Calculated properties

Q: What does LDA (VWN) give for Sn₆Mn₆Sc in #191 (ferromagnetic (0001) sheets with alternating magnetization)?
A: The net spin moment is 0.00 μB/atom.

Q: What does GGA-PBEsol give for CrTi₃CN₃ in #8 (uniaxial [001] strain of -3%)?
A: The net spin moment is 0.19 μB/atom.

Task: estimate the PBE+U result for MnCdS₂ in #8 (uniaxial [100] strain of +2.4%).
Answer: net spin moment 0.00 μB/atom

Task: estimate the GGA-PBEsol result for Fe2Pt3Pd3 in P4mm (+1.6% biaxial strain in the (001) plane).
Answer: net spin moment 1.05 μB/atom

Q: What does GGA-PBE give for MnKO₂ in #122?
A: The net spin moment is 0.00 μB/atom.

Q: What does LDA give for Sr3CuFe2O6 in P4/mmm?
A: The net spin moment is 0.44 μB/atom.

Q: What does optB88-vdW give for H₂CoO₂ in #164 ((0001)-plane biaxial strain: -0.8%)?
A: The net spin moment is 0.60 μB/atom.

Task: estimate the r²SCAN result for Ni₃Pd₂ in #139.
Answer: net spin moment 0.58 μB/atom

Q: What does LDA give for Ni₂Fe in #139 ((001)-plane biaxial strain: +2.4%)?
A: The net spin moment is 1.31 μB/atom.
In experiments on unstrained Ni2Fe (alloy, Fm-3m), the saturation moment per atom is 1.444 μB (2 K, SQUID).

Task: estimate the GGA-PBE result for spinel iron thiochromite (at 10 GPa).
Answer: net spin moment 0.29 μB/atom
When FeCr2S4 (normal spinel, Fd-3m) at ambient pressure is measured, the saturation moment per atom is 0.2686 μB (single crystal, 4.2 K, SQUID magnetometry).

Task: estimate the GGA-PBE result for Li2MnO2F in Cc.
Answer: net spin moment 0.67 μB/atom

Task: estimate the GGA-PBEsol result for W3Co8Al in R3m.
Answer: net spin moment 0.38 μB/atom